Calculated properties

Q: What does hybrid DFT (HSE06) give for monoclinic SnGeSiN4 (No. 6)?
A: The theoretical largest eigenvalue gap in the neighborhood of the Fermi level is 2.808 eV and the theoretical E_gap (HOMO-LUMO) is 2.808 eV.

Task: estimate the SCAN result for Cl substituting for Te in PbCdSeTe (R3m) (14.3% Cl).
Answer: theoretical largest eigenvalue gap in the neighborhood of the Fermi level 0.461 eV and theoretical E_gap (HOMO-LUMO) 0.000 eV

Q: What does HSE06+D3(BJ) give for the Sn(Al) defect in orthorhombic AlNbO4 (No. 60) (1 in every 8 substituted)?
A: The theoretical largest eigenvalue gap in the neighborhood of the Fermi level is 3.322 eV, the theoretical E_gap (HOMO-LUMO) is 0.813 eV, the total spin moment ms of the cell is 1 Bohr magnetons and the highest spin moment of any atom is 0.431 Bohr magnetons.

Task: estimate the DFT (PBEsol) result for triclinic BiSbAs2O10 (No. 2) (remark: doubtful: the k-points may have missed a band edge, or a crossing of bands).
Answer: theoretical largest eigenvalue gap in the neighborhood of the Fermi level 1.239 eV

Task: estimate the PBE+D3 result for the V(Ga)× defect in tetragonal Ga2Te5 (No. 87) (periodic cell with 28 atoms).
Answer: theoretical largest eigenvalue gap in the neighborhood of the Fermi level 0.932 eV and theoretical E_gap (HOMO-LUMO) 0.000 eV
Measurements on Ga2Te5 (I4/m) find a smallest direct gap of 1.36 eV (film, optical absorption corrected for scattering).

Q: What does hybrid DFT (HSE06) give for the Ag(Li) defect in cubic Li3NbS4 (No. 215) (1 in every 12 substituted)?
A: The theoretical largest eigenvalue gap in the neighborhood of the Fermi level is 3.512 eV and the theoretical E_gap (HOMO-LUMO) is 3.512 eV.

Q: What does SCAN give for a sheet of GeBiSbTe4?
A: The theoretical largest eigenvalue gap in the neighborhood of the Fermi level is 0.504 eV and the theoretical E_gap (HOMO-LUMO) is 0.504 eV.

Q: What does DFT (r2SCAN) give for a neutral Al vacancy in ScAlN2 (R3m) (28-atom cell)?
A: The theoretical largest eigenvalue gap in the neighborhood of the Fermi level is 1.782 eV and the theoretical E_gap (HOMO-LUMO) is 0.958 eV.

Q: What does DFT-LDA give for the V(C)× defect (next to 4 C) in cubic Si3C5 (No. 215) (periodic cell with 32 atoms)?
A: The theoretical largest eigenvalue gap in the neighborhood of the Fermi level is 1.245 eV and the theoretical E_gap (HOMO-LUMO) is 0.000 eV.

Q: What does HSE06@PBE give for cotunnite-type CaF2?
A: The theoretical largest eigenvalue gap in the neighborhood of the Fermi level is 9.610 eV and the theoretical E_gap (HOMO-LUMO) is 9.610 eV.
In the lab, CaF2 (fluorite, Fm-3m) shows a band gap of 12.0 eV.

Task: estimate the DFT (r2SCAN) result for the Cl(O) defect (6-fold site) in hexagonal Na6MgO4 (No. 186) (1 in every 16 substituted).
Answer: theoretical largest eigenvalue gap in the neighborhood of the Fermi level 2.272 eV and theoretical E_gap (HOMO-LUMO) 0.000 eV

Task: estimate the HSEsol result for the V(P)× defect in chalcopyrite-type ZnGeP2 (periodic cell with 32 atoms) (remark: doubtful: the moment doesn't fit the electron count, so bands are partly filled on this k-mesh).
Answer: theoretical largest eigenvalue gap in the neighborhood of the Fermi level 0.859 eV, theoretical E_gap (HOMO-LUMO) 0.000 eV, total spin moment ms of the cell 0.750 Bohr magnetons and highest spin moment of any atom 0.107 Bohr magnetons
Experimentally, undoped ZnGeP2 (chalcopyrite, I-42d) has a band gap of 2.2 eV (298 K).

Task: estimate the r2SCANh result for N substituting for O (next to 1 W) in tetragonal WO3 (P4/ncc) (4.17% N) (remark: doubtful: the cells may differ in a second way, such as a distortion that only some of them made, so their differences needn't come from the stated change).
Answer: theoretical largest eigenvalue gap in the neighborhood of the Fermi level 0.788 eV and highest spin moment of any atom 0.484 Bohr magnetons
When WO3 (P21/c) is measured, the band gap is 2.6 eV (n-type).

Q: What does DFT (r2SCAN) give for the Sn(P) defect in beta-CrPO4 (doped with 16.7% tin) (remark: not the ground state)?
A: The theoretical largest eigenvalue gap in the neighborhood of the Fermi level is 1.251 eV and the theoretical E_gap (HOMO-LUMO) is 0.000 eV.

Q: What does DFT (PBEsol) give for a neutral Se-on-S antisite in Cd2SSe (P3m1) (36-atom cell)?
A: The theoretical largest eigenvalue gap in the neighborhood of the Fermi level is 0.666 eV and the theoretical E_gap (HOMO-LUMO) is 0.666 eV.

Q: What does HSE06@PBE give for the Zn(i)× defect in zinc blende ZnS (periodic cell with 32 atoms)?
A: The theoretical largest eigenvalue gap in the neighborhood of the Fermi level is 2.294 eV and the theoretical E_gap (HOMO-LUMO) is 1.080 eV.
In the lab, undoped ZnS (sphalerite, F-43m) shows a band gap of 3.6 eV (at Γ).

Q: What does DFT (PBEsol) give for the V(Sc)× defect in O3-NaScO2 (No. 166) (periodic cell with 28 atoms)?
A: The theoretical largest eigenvalue gap in the neighborhood of the Fermi level is 4.248 eV and the theoretical E_gap (HOMO-LUMO) is 0.000 eV.

Q: What does PBE+D3(BJ) give for the V(Ge)× defect in tetragonal GeS2 (No. 122) (periodic cell with 24 atoms)?
A: The theoretical largest eigenvalue gap in the neighborhood of the Fermi level is 1.820 eV and the theoretical E_gap (HOMO-LUMO) is 1.820 eV.
When undoped GeS2 (phase not stated) is measured, the band gap is 3.4 eV.

Task: estimate the hybrid DFT (HSE06) result for monoclinic Mn2V2O7 (No. 12).
Answer: theoretical largest eigenvalue gap in the neighborhood of the Fermi level 0.955 eV, theoretical E_gap (HOMO-LUMO) 0.955 eV and highest spin moment of any atom 3.971 Bohr magnetons
When it is measured, the band gap is 1.75 eV (beta, monoclinic thortveitite-like, powder, UV-vis diffuse reflectance). When Mn2V2O7 (alpha, triclinic, P-1) is measured, the ordered moment is 5.19 μB (single crystal, for Mn, 4 K, single-crystal neutron diffraction refinement).

Task: estimate the DFT (PBEsol) result for N substituting for O (6-fold site) in Na3BiO4 (Cmmm) (under -0.8% of biaxial strain in the (001) plane (on the ordered crystal's own axes), 25% N).
Answer: theoretical largest eigenvalue gap in the neighborhood of the Fermi level 1.524 eV and theoretical E_gap (HOMO-LUMO) 0.153 eV
In experiments on undoped Na3BiO4 (monoclinic, P2/c), the band gap is 2.61 eV (powder).

Task: estimate the DFT (r2SCAN) result for the Al(P)× defect (next to 4 Ga) in orthorhombic Ga4AlP5 (No. 44) (periodic cell with 30 atoms).
Answer: theoretical largest eigenvalue gap in the neighborhood of the Fermi level 1.106 eV and theoretical E_gap (HOMO-LUMO) 0.000 eV

Q: What does B3LYP give for the Fe(Al) defect (site 2 of 2) in orthorhombic Al3BN4 (No. 36) (1 in every 18 substituted)?
A: The theoretical largest eigenvalue gap in the neighborhood of the Fermi level is 3.280 eV, the theoretical E_gap (HOMO-LUMO) is 3.280 eV, the total spin moment ms of the cell is 5 Bohr magnetons and the highest spin moment of any atom is 3.549 Bohr magnetons.

Task: estimate the HSE06@PBE result for trigonal W2S3Se (No. 156).
Answer: theoretical largest eigenvalue gap in the neighborhood of the Fermi level 1.151 eV and theoretical E_gap (HOMO-LUMO) 1.151 eV

Q: What does r2SCAN+rVV10 give for PbBi4Te7 (P-3m1)?
A: The theoretical largest eigenvalue gap in the neighborhood of the Fermi level is 0.676 eV and the theoretical E_gap (HOMO-LUMO) is 0.676 eV.
When PbBi4Te7 (P-3m1) is measured, the band gap is 0.2 eV.

Task: estimate the BLYP result for the Cd(Sb) defect in a sheet of ScGe2SbSe5 (1 in every 4 substituted).
Answer: theoretical largest eigenvalue gap in the neighborhood of the Fermi level 1.004 eV and theoretical E_gap (HOMO-LUMO) 0.000 eV

Task: estimate the DFT (PBEsol) result for Sn substituting for Ge (site 3 of 3) in SiGe (Imm2) (1 in 15).
Answer: theoretical largest eigenvalue gap in the neighborhood of the Fermi level 0.332 eV and theoretical E_gap (HOMO-LUMO) 0.332 eV
In the lab, Si0.5Ge0.5 (alloy, amorphous) shows an optical gap of 1.45 eV (film, hydrogenated a-Si,Ge:H, about 50 at.% Ge, glow discharge, Tauc plot).

Q: What does HSE06@PBE give for monoclinic InGaAl2N4 (No. 6)?
A: The theoretical largest eigenvalue gap in the neighborhood of the Fermi level is 2.867 eV and the theoretical E_gap (HOMO-LUMO) is 2.867 eV.

Q: What does DFT (r2SCAN) give for the V(Se)× defect in antifluorite Li2Se (periodic cell with 48 atoms)?
A: The theoretical largest eigenvalue gap in the neighborhood of the Fermi level is 1.868 eV and the theoretical E_gap (HOMO-LUMO) is 1.492 eV.

Q: What does DFT (PBEsol) give for tetragonal Cd2HgS3 (No. 119)?
A: The theoretical largest eigenvalue gap in the neighborhood of the Fermi level is 0.437 eV and the theoretical E_gap (HOMO-LUMO) is 0.437 eV.

Task: estimate the PBE+D3(BJ) result for W3MoS3Se5 (P3m1).
Answer: theoretical largest eigenvalue gap in the neighborhood of the Fermi level 0.518 eV and theoretical E_gap (HOMO-LUMO) 0.518 eV

Task: estimate the hybrid DFT (HSE06) result for ZrSn2SSe5 (P3m1).
Answer: theoretical largest eigenvalue gap in the neighborhood of the Fermi level 1.087 eV and theoretical E_gap (HOMO-LUMO) 1.087 eV

Q: What does hybrid DFT (HSE06) give for the V(Ge)× defect in rhombohedral MgGeTi2O6 (No. 146) (periodic cell with 40 atoms)?
A: The theoretical largest eigenvalue gap in the neighborhood of the Fermi level is 2.229 eV and the theoretical E_gap (HOMO-LUMO) is 2.229 eV.